SrLuGaSiO$_6$ [P2$_1$/c, No. 14]
functional: r²SCAN
density: 5.73 g/cm³
energy above competing phases: 12 meV/atom
cohesive energy: 6.20 eV/atom

Mn$_8$Sb$_{16}$O$_{33}$ [Pm, No. 6]
functional: r2SCAN+U
largest atomic moment: 4.21 μB
magnetisation: 0.00 T
lead of parallel spins over the best other order: -25 meV per magnetic atom

Sr2ScNbO6 [P21/c]
functional: r²SCAN
shear modulus: 89 GPa
Young's modulus: 225 GPa

HfRuIrIn [P4$_2$/mmc, No. 131]
functional: r²SCAN
bulk modulus: 213 GPa

La$_{23}$RuO$_{24}$(O$_2$)$_{12}$ [Pm, No. 6]
functional: HSE
theoretical band gap: 2.94 eV

LaRe$_3$O$_{12}$ [P6$_3$/m, No. 176]
functional: r2SCAN+rVV10
density: 5.62 g/cm³
cohesive energy: 6.05 eV/atom

GeSi2P4 [I4/m]
functional: HSE
theoretical least direct gap: 1.79 eV

Zr6SiBr8Cl4 [P-1]
functional: r²SCAN
shear modulus: 16 GPa
Young's modulus: 40 GPa

La$_2$NdCuAl$_2$O$_9$ [C2/c, No. 15]
functional: r²SCAN
remark: 4f moments left out
net moment: 0.00 μB/atom

IrPt$_4$Cu$_9$Ga$_2$(111) slab [I4/mmm, No. 139]
functional: r²SCAN
remark: on (111), next to Ir
barrier to splitting gaseous CH4 in r2SCAN: 0.21 eV
barrier to splitting adsorbed CH4 in r2SCAN: 0.31 eV
transition-state energy for splitting CH4 in r2SCAN: 0.21 eV

V4O5 [I4/m]
functional: HSE
energy of formation: -2.63 eV/atom

rhombohedral YOCl
functional: HSEsol
energy of formation: -3.37 eV/atom
experiment: YOCl (P4/nmm): formation enthalpy -1020 kJ/mol (powder, 298 K, oxide melt drop solution calorimetry)

LaMgSn(013) slab [Pnma, No. 62]
functional: r²SCAN
work function: 3.26 eV

NaTaPd$_6$ [P4/mmm, No. 123]
functional: r²SCAN
volume: 15.4 Å³/atom

NaLi$_5$Co$_8$Al$_{10}$ [P4mm, No. 99]
functional: r²SCAN
energy of formation: -0.36 eV/atom

Nd$_{14}$O$_{20}$Se [P$\bar{3}$, No. 147]
functional: r2SCAN+U
volume: 16.2 Å³/atom

PaPt$_2$In [Pnma, No. 62]
functional: r²SCAN
density: 14.70 g/cm³
energy above competing phases: 173 meV/atom
cohesive energy: 5.80 eV/atom
states at Fermi level: 0.77 per eV per atom

Lu2C [R-3m]
functional: r2SCAN+D4
shear modulus: 44 GPa
Young's modulus: 111 GPa

KLiSc$_2$Te$_4$ [Cmcm, No. 63]
functional: r2SCAN+rVV10
shear modulus: 21 GPa
Young's modulus: 53 GPa

Ba$_3$Sr$_6$Mg$_6$Cu$_6$As$_4$P$_8$(112) slab [C2/m, No. 12]
functional: r²SCAN
surface energy: 0.79 J/m2

Sr2MgAlB3O9 [P63/m]
functional: r²SCAN
bulk modulus: 136 GPa

WMo$_2$Ni$_3$Pd$_3$(010) slab [Pbcm, No. 57], no spin
functional: r²SCAN
work function: 4.91 eV

TiAg$_2$Au(103) slab [P4/nmm, No. 129]
functional: r²SCAN
surface energy: 1.32 J/m2

Ra$_6$AgS$_5$(10$\bar{2}$) slab [P2$_1$/m, No. 11]
functional: r2SCAN+rVV10
surface energy: 0.39 J/m2